DFT results

| formula | space group | experimental value | method | volume [Å³ per atom] |
|---|---|---|---|---|
| orthorhombic perovskite ScAlO3 | - | volume 9.30 Å³/atom (diffraction) | r2SCAN | 9.3 |
| Na7AsS2 | Cmcm | - | HSE06+D3 | 20.9 |
| beta-MoGe2 | I4/mmm | MoGe2 (Pnma): volume 15.65 Å³/atom (diffraction) | r2SCAN | 15.1 |
| CsSc3Zr2N6 | No. 194 | - | r2SCAN | 13.5 |